With PET-OMat-S (machine-learned potential), we obtain for ZnFeO2 (zinc iron oxide) (P4/mmm) a volume of 10.5 Å³ per atom.

With PET-OMat-S (machine-learned potential), we obtain for ordered Ta0.5Nb0.5N (Cm) a volume of 11.0 Å³ per atom.

With PET-OMat-S (machine-learned potential), we obtain for AuAgI2 (gold silver iodide) (R3m) a volume of 35.5 Å³ per atom.

With optB88-vdW, we obtain for TiMo intermetallic (Cmmm) (uniaxial strain ε = -2.4% along [010]) a volume of 15.7 Å³ per atom.

With r2SCAN+D3(BJ), we obtain for HfZrTa2Te8 (hafnium zirconium tantalum telluride) (P2/m) (uniaxial strain ε = -2.4% along [010]) a volume of 28.3 Å³ per atom.

With DFT (PBE), we obtain for CePbGa2O6 (cerium lead gallium oxide) (R32) (uniaxial strain ε = -1.5% along [0001]) a volume of 12.0 Å³ per atom.

Calculations on Nb2VW3 intermetallic (Cmmm) with DFT (PBEsol) yield a volume of 15.7 Å³ per atom.

With rev-vdW-DF2, we obtain for ordered W0.25Mo0.75S2 (Pmm2) (+1% isotropic strain within the (010) plane) a volume of 18.2 Å³ per atom.

With PET-OMAD-S (machine-learned potential), we obtain for TaNb2C3 (tantalum niobium carbide) (P-3m1) a volume of 11.0 Å³ per atom.

With vdW-DF-cx, we obtain for ordered Mg0.4Cd0.6O (I-4m2) a volume of 14.6 Å³ per atom.

With PET-OMat-S (machine-learned potential), we obtain for Co5Ru3 intermetallic (P-6m2) a volume of 12.2 Å³ per atom.

Calculations on Ge4S2SeTe (Pm) (uniaxial strain ε = -1% along [100]) with rev-vdW-DF2 yield a volume of 23.6 Å³ per atom.

With DFT (PBEsol), we obtain for Mg2ZnO3 (magnesium zinc oxide) (Pmmm) (P = 6 GPa) a volume of 9.2 Å³ per atom.

Calculations on SnCdSeTe (R3m) with DFT-LDA yield a volume of 26.2 Å³ per atom.

With r2SCAN meta-GGA, we obtain for ZrTa5CN5 (P3m1) a volume of 10.9 Å³ per atom.

When Nd2O2S (P-3m1) is measured, the volume is 18.31 Å³/atom (diffraction). With SevenNet-0 (machine-learned potential), we obtain for Nd2O2S (neodymium oxysulfide) (P-3m1) a volume of 18.8 Å³ per atom.

With PET-MAD-S 1.6 (machine-learned potential), we obtain for TiSi2O6 (C222) (-1.5% isotropic strain within the (100) plane) a volume of 15.3 Å³ per atom.

Calculations on NbMoCo6 intermetallic (P-6m2) with SevenNet-l3i5 (machine-learned potential) yield a volume of 11.8 Å³ per atom.

Calculations on Co2Al9 intermetallic (P2_1/c) with DFT (PBE) yield a volume of 15.1 Å³ per atom.

In the lab, unstrained GaP (F-43m) shows a volume of 20.24 Å³/atom (diffraction). With PW91, we obtain for zinc-blende gallium phosphide (+2% isotropic strain within the (110) plane) a volume of 21.9 Å³ per atom.

Calculations on HfPtS2Se2 (Pm) (uniaxial strain ε = -3% along [010]) with PBE+D3(BJ) yield a volume of 20.7 Å³ per atom.

With DFT (PBE), we obtain for HfWSi2 (hafnium tungsten silicide) (P4/mmm) a volume of 15.9 Å³ per atom.

In the lab, BiFeO3 (R3c) shows a volume of 12.40 Å³/atom (10 K, diffraction). Calculations on cubic bismuth ferrite with PET-OMat-S (machine-learned potential) yield a volume of 12.2 Å³ per atom.

As measured, B13N2 (R-3m) at ambient pressure has a volume of 7.00 Å³/atom (297 K, diffraction). Calculations on rhombohedral boron subnitride B13N2 (P = 8 GPa) with PET-MAD-S 1.6 (machine-learned potential) yield a volume of 6.9 Å³ per atom.